Compound, Symmetry, Case, Functional, Remark, Result, observed
TiTaCoAl3, Amm2, +2.25% biaxial strain in the (010) plane, rSCAN, -, density of states within about 0.2 eV of the Fermi level 0.441 states/eV per atom, -
δ-HfN, -, -, DFT-PBE, -, density of states within about 0.2 eV of the Fermi level 0.312 states/eV per atom; mean Fermi velocity 10.65 10⁵ m/s; shear modulus (Hill average) 157.4 GPa; Young's modulus (Hill average) 395.5 GPa; elastic constant C11 587.2 GPa; elastic constant C12 111.6 GPa, "shear modulus 202 GPa (cubic), Young's modulus 420 GPa (ceramic, 298 K, 5% porosity), C11 679 GPa (295 K, neutron scattering), C12 119 GPa (rock salt)"
cubic Pt, #225, -, DFT-PBE, -, density of states within about 0.2 eV of the Fermi level 1.872 states/eV per atom; mean Fermi velocity 4.128 10⁵ m/s; shear modulus (Hill average) 60.00 GPa; Young's modulus (Hill average) 166.6 GPa; elastic constant C11 311.4 GPa; elastic constant C12 218.5 GPa, "shear modulus 61 GPa (fcc), Young's modulus 173 GPa (fcc), C11 346 GPa (single crystal), C12 250.7 GPa (cubic, single crystal)"
orthorhombic CuIn, #74, -, DFT-r2SCAN, -, density of states within about 0.2 eV of the Fermi level 0.269 states/eV per atom; mean Fermi velocity 10.84 10⁵ m/s, -
trigonal MoReS3Se, #156, +1.5% equibiaxial strain in (0001), PBE+D3(BJ), -, "density of states within about 0.2 eV of the Fermi level 0.480 states/eV per atom; energy relative to the unstrained cell 4.180 meV/atom; mean in-plane stress, positive in tension 2.598 GPa", -
Mn2NiAuSb2, R3m, -, vdW-DF-cx, -, density of states within about 0.2 eV of the Fermi level 0.232 states/eV per atom; spin polarisation near the Fermi level 55.21 %; largest spin moment on one atom 4.147 μB, -
monoclinic Co4HfZrSi4, #12, -0.75% equibiaxial strain in (100), DFT-PBE, -, "density of states within about 0.2 eV of the Fermi level 0.514 states/eV per atom; energy relative to the unstrained cell 1.614 meV/atom; mean in-plane stress, positive in tension -2.654 GPa", -
monoclinic ordered Ta0.25Nb0.75N, #12, -, LAK, -, density of states within about 0.2 eV of the Fermi level 0.348 states/eV per atom, -
orthorhombic PdIrGeSi, #31, -, DFT-PBEsol, -, density of states within about 0.2 eV of the Fermi level 0.213 states/eV per atom, -
TiSnTaSe6, -, isolated sheet, DFT-r2SCAN, -, density of states within about 0.2 eV of the Fermi level 0.203 states/eV per atom, -
cubic Cr6Cu2CN, #225, -, DFT (LDA), -, density of states within about 0.2 eV of the Fermi level 1.355 states/eV per atom, -
tetragonal TiMoRu3Ir3, #99, -, BLYP, -, density of states within about 0.2 eV of the Fermi level 0.849 states/eV per atom, -
B20 NiSi, #198, -, revPBE, -, density of states within about 0.2 eV of the Fermi level 0.334 states/eV per atom, -
Ni2GeSi, P4/mmm, -, DFT-r2SCAN, -, density of states within about 0.2 eV of the Fermi level 0.544 states/eV per atom; mean Fermi velocity 5.299 10⁵ m/s, -
delta′-NbN, P63/mmc, -, DFT-r2SCAN, -, density of states within about 0.2 eV of the Fermi level 0.301 states/eV per atom; mean Fermi velocity 4.226 10⁵ m/s; shear modulus (Hill average) 175.9 GPa; Young's modulus (Hill average) 446.6 GPa; elastic constant C11 467.2 GPa; elastic constant C12 277.5 GPa, "NbN (hexagonal epsilon, P63/mmc): shear modulus 201 GPa (ceramic, 300 K, ultrasonic measurements); NbN (ε, hexagonal, P63/mmc): Young's modulus 480 GPa"
monoclinic ordered PtGe0.25Si0.75, #6, +0.5% equibiaxial strain in (010), DFT-PBEsol, -, "density of states within about 0.2 eV of the Fermi level 0.234 states/eV per atom; energy relative to the unstrained cell 0.425 meV/atom; mean in-plane stress, positive in tension 1.026 GPa", -
tetragonal FeMnCdPb, #99, -, DFT (LDA), -, density of states within about 0.2 eV of the Fermi level 0.958 states/eV per atom; mean Fermi velocity 2.560 10⁵ m/s; spin polarisation near the Fermi level -59.35 %; largest spin moment on one atom 3.279 μB, -
orthorhombic TaRuRhCo, #47, external pressure of 2.5 GPa, DFT (LDA), -, density of states within about 0.2 eV of the Fermi level 0.953 states/eV per atom; mean Fermi velocity 3.727 10⁵ m/s, -
monoclinic NbWS4, #8, [010] axis strained uniaxially by -4.5%, WC, -, density of states within about 0.2 eV of the Fermi level 0.504 states/eV per atom, -
tetragonal IrPtCoAl3, #99, -, MS2, "doubtful: the average over energy may be far from the value at the Fermi level itself, and can even change the other way", density of states within about 0.2 eV of the Fermi level 0.301 states/eV per atom, -
orthorhombic Ta2W2CN3, #44, [100] axis strained uniaxially by +1.2%, DFT-r2SCAN, -, "density of states within about 0.2 eV of the Fermi level 0.240 states/eV per atom; energy relative to the unstrained cell 2.881 meV/atom; uniaxial stress, positive in tension 7.284 GPa", -
orthorhombic FePtNi2, #65, -, LDA (VWN), -, density of states within about 0.2 eV of the Fermi level 1.071 states/eV per atom; mean Fermi velocity 2.725 10⁵ m/s; spin polarisation near the Fermi level -57.98 %; largest spin moment on one atom 2.866 μB, -
half-Heusler MgAuSn, -, external pressure of 6 GPa, DFT-PBEsol, -, density of states within about 0.2 eV of the Fermi level 0.322 states/eV per atom; mean Fermi velocity 10.54 10⁵ m/s, -
orthorhombic Ba2CdGeO5, #25, external pressure of 3 GPa, LAK, -, density of states within about 0.2 eV of the Fermi level 0.148 states/eV per atom, -